First-principles data

trigonal MnNiP2 (P-3m1) by PBE → calculated density 5.742 g/cm^3, mean nearest-neighbour distance 2.322 Å, unit cell dimension a 3.338 Å, cell parameter along the c axis 5.262 Å, average distance from the P site to its 6 nearest neighbors 2.334 Å
hexagonal Sn3As4 (P6_3/m) by PBEsol → calculated density 4.917 g/cm^3, mean nearest-neighbour distance 2.638 Å, unit cell dimension a 10.97 Å, cell parameter along the c axis 4.251 Å, average distance from the As site to its 3 nearest neighbors 2.654 Å
trigonal WTaS3Se (P3m1) by PBE+D3(BJ) → calculated density 8.002 g/cm^3, mean nearest-neighbour distance 2.457 Å, unit cell dimension a 3.260 Å, cell parameter along the c axis 12.18 Å, average distance from the Ta site to its 6 nearest neighbors 2.457 Å
monoclinic Ba2BiTaO6 (P2_1/c) by PBEsol → calculated density 8.206 g/cm^3, mean nearest-neighbour distance 2.182 Å, unit cell dimension a 8.703 Å, unit cell dimension b 5.948 Å, cell parameter along the c axis 5.946 Å, lattice angle β of the conventional cell 90.20 degrees
cubic TiO2 (Fd-3m), (001) biaxial strain, ε = +1.5% by PBE → calculated density 1.777 g/cm^3, mean nearest-neighbour distance 1.824 Å, shortest Ti nearest-neighbour distance 1.824 Å, distance from titanium to the furthest atom in its first coordination sphere 1.824 Å, out-of-plane strain ε_⊥ for the (001) orientation -2.346 %; vs lab value: unstrained TiO2 (rutile, P42/mnm): density 4.25 g/cm³
trigonal TaCrN2 (P-3m1) by PBE → calculated density 11.06 g/cm^3, mean nearest-neighbour distance 2.118 Å, unit cell dimension a 2.887 Å, cell parameter along the c axis 5.428 Å, average distance from the Cr site to its 6 nearest neighbors 2.084 Å
rhombohedral In3Au3GaSb (R3m) by PBE → calculated density 9.793 g/cm^3, mean nearest-neighbour distance 2.840 Å, unit cell dimension a 4.303 Å, cell parameter along the c axis 35.75 Å, In-site bond distance averaged over the first neighbor shell 3.472 Å
tetragonal Ta2Si (I4/mcm) by PBEsol → calculated density 13.63 g/cm^3, mean nearest-neighbour distance 2.587 Å, unit cell dimension a 6.141 Å, cell parameter along the c axis 5.038 Å, average distance from the Si site to its 10 nearest neighbors 2.601 Å; vs lab value: density 13.54 g/cm³ (tetragonal, theoretical density), a = 6.157, c = 5.039 Å (Al2Cu type, tetragonal)
orthorhombic BaMgF4 (Pmn2_1) by PBE → calculated density 4.236 g/cm^3, mean nearest-neighbour distance 2.132 Å, unit cell dimension a 4.102 Å, unit cell dimension b 6.090 Å, cell parameter along the c axis 7.456 Å, average distance from the Ba site to its 9 nearest neighbors 2.734 Å; vs lab value: BaMgF4 (orthorhombic, Cmc21): density 4.539 g/cm³ (293 K, X-ray density)
tetragonal Ta2O5 (I4/mmm) by PBE → calculated density 5.448 g/cm^3, mean nearest-neighbour distance 1.921 Å, unit cell dimension a 5.291 Å, cell parameter along the c axis 9.621 Å, shortest interatomic distance involving Ta 1.900 Å; vs lab value: Ta2O5 (rhombic): density 8.2 g/cm³
trigonal CdSiN2 (P3m1) by PBEsol → calculated density 5.792 g/cm^3, mean nearest-neighbour distance 1.832 Å, unit cell dimension a 3.118 Å, cell parameter along the c axis 5.738 Å, average distance from the Cd site to its 4 nearest neighbors 2.182 Å
NbWS4 (P-6m2) by PBE+D3(BJ) → calculated density 6.228 g/cm^3, mean nearest-neighbour distance 2.435 Å, unit cell dimension a 3.224 Å, cell parameter along the c axis 11.99 Å, average distance from the Nb site to its 6 nearest neighbors 2.449 Å
tetragonal NaLi2CuZrSe4 (P-42m) by PBE → calculated density 3.487 g/cm^3, mean nearest-neighbour distance 2.602 Å, unit cell dimension a 6.413 Å, cell parameter along the c axis 5.878 Å, average distance from the Zr site to its 4 nearest neighbors 2.517 Å
3R-TaS2 by PBE+D3(BJ) → calculated density 7.248 g/cm^3, mean nearest-neighbour distance 2.466 Å, unit cell dimension a 3.300 Å, cell parameter along the c axis 17.86 Å, shortest interatomic distance involving Ta 2.465 Å; vs lab value: a = 3.32, c = 17.94 Å (3-layer polytype, powder X-ray diffraction); TaS2 (trigonal): density 7.16 g/cm³ (powder, x-ray diffraction)
CrVCN (P4/mmm) by PBEsol → calculated density 6.378 g/cm^3, mean nearest-neighbour distance 2.025 Å, unit cell dimension a 2.863 Å, cell parameter along the c axis 4.094 Å, average distance from the V site to its 6 nearest neighbors 2.032 Å
RbLiIBr (R3m) by PBEsol → calculated density 3.830 g/cm^3, mean nearest-neighbour distance 3.054 Å, unit cell dimension a 4.419 Å, cell parameter along the c axis 23.01 Å, average distance from the I site to its 3 nearest neighbors 2.985 Å
tetragonal CoPt2Ni9 (P4/mmm) by PBE → calculated density 11.48 g/cm^3, mean nearest-neighbour distance 2.517 Å, unit cell dimension a 3.619 Å, cell parameter along the c axis 10.79 Å, average distance from the Co site to its 12 nearest neighbors 2.503 Å
tetragonal PtGe2 (I4/mmm) by PBE → calculated density 10.74 g/cm^3, mean nearest-neighbour distance 2.629 Å, unit cell dimension a 3.626 Å, cell parameter along the c axis 8.006 Å, shortest interatomic distance involving Pt 2.708 Å
tetragonal Y2ScInN4 (I4/mmm) by PBE → calculated density 5.997 g/cm^3, mean nearest-neighbour distance 2.331 Å, unit cell dimension a 4.768 Å, cell parameter along the c axis 9.589 Å, average distance from the In site to its 6 nearest neighbors 2.441 Å
monoclinic Cu2Ge2Se2TeS (Pm) by rVV10 → calculated density 5.813 g/cm^3, mean nearest-neighbour distance 2.547 Å, unit cell dimension a 3.945 Å, unit cell dimension b 3.835 Å, cell parameter along the c axis 11.14 Å, lattice angle β of the conventional cell 91.15 degrees
cubic Te (Pm-3m), -3% [110] uniaxial strain by r²SCAN → calculated density 6.577 g/cm^3, mean nearest-neighbour distance 3.180 Å, shortest Te nearest-neighbour distance 3.180 Å, distance from tellurium to the furthest atom in its first coordination sphere 3.191 Å, strain averaged over the two transverse directions 1.319 %; vs lab value: unstrained Te (hexagonal chains, P3121): density 6.25 g/cm³ (298 K)
Hf2InC MAX phase by PBE → calculated density 11.29 g/cm^3, mean nearest-neighbour distance 2.493 Å, unit cell dimension a 3.324 Å, cell parameter along the c axis 14.88 Å, average distance from the Hf site to its 3 nearest neighbors 2.271 Å; vs lab value: density 11.57 g/cm³ (theoretical density from lattice parameters), a = 3.308 Å (powder, X-ray diffraction)
CuAu-I-type PtMn, 10 GPa, relaxed from P4/mmm by PBEsol → calculated density 14.93 g/cm^3, mean nearest-neighbour distance 2.628 Å, shortest interatomic distance involving Pt 2.628 Å
trigonal Mo2Nb2CN3 (P3m1) by PBE → calculated density 8.405 g/cm^3, mean nearest-neighbour distance 2.201 Å, unit cell dimension a 2.928 Å, cell parameter along the c axis 11.49 Å, average distance from the Nb site to its 6 nearest neighbors 2.225 Å
delafossite CuLaO2 (R-3m) by PBEsol → calculated density 5.501 g/cm^3, mean nearest-neighbour distance 1.952 Å, unit cell dimension a 3.819 Å, average distance from the La site to its 6 nearest neighbors 2.424 Å; vs lab value: a = 3.83, c = 17.1 Å (diffraction)
orthorhombic SiC (Imm2) by PBE → calculated density 2.895 g/cm^3, mean nearest-neighbour distance 1.754 Å, unit cell dimension a 3.088 Å, unit cell dimension b 5.669 Å, cell parameter along the c axis 5.254 Å, average distance from the C site to its 4 nearest neighbors 1.843 Å; vs lab value: SiC (alpha, wurtzite, P63mc): density 3.21 g/cm³ (300 K)
trigonal GaAlAsSb (P3m1) by PBE → calculated density 4.563 g/cm^3, mean nearest-neighbour distance 2.545 Å, unit cell dimension a 4.211 Å, cell parameter along the c axis 6.952 Å, average distance from the As site to its 4 nearest neighbors 2.534 Å
SnSi5 (I-4m2) by PBEsol → calculated density 3.240 g/cm^3, mean nearest-neighbour distance 2.404 Å, unit cell dimension a 3.964 Å, cell parameter along the c axis 16.91 Å, average distance from the Sn site to its 4 nearest neighbors 2.545 Å
rhombohedral Na2Ca6BiSbO12 (R-3) by PBE → calculated density 4.389 g/cm^3, mean nearest-neighbour distance 2.174 Å, unit cell dimension a 9.638 Å, cell parameter along the c axis 11.42 Å, average distance from the Ca site to its 8 nearest neighbors 2.623 Å
cubic CeNi4Cd (F-43m), -0.75% [001] uniaxial strain by PBE → calculated density 9.109 g/cm^3, mean nearest-neighbour distance 2.627 Å, shortest Cd nearest-neighbour distance 2.919 Å, distance from cadmium to the furthest atom in its first coordination sphere 3.067 Å, strain averaged over the two transverse directions 0.278 %
orthorhombic SnZn6O7 (Imm2) by PBE → calculated density 5.576 g/cm^3, mean nearest-neighbour distance 2.028 Å, unit cell dimension a 3.308 Å, unit cell dimension b 23.82 Å, cell parameter along the c axis 4.708 Å, average distance from the Sn site to its 4 nearest neighbors 2.305 Å
zinc-blende HfC (F-43m) by PBEsol → calculated density 10.15 g/cm^3, mean nearest-neighbour distance 2.163 Å, unit cell dimension a 4.996 Å, average distance from the Hf site to its 4 nearest neighbors 2.163 Å; vs lab value: HfC (cubic, Fm-3m): density 12.7 g/cm³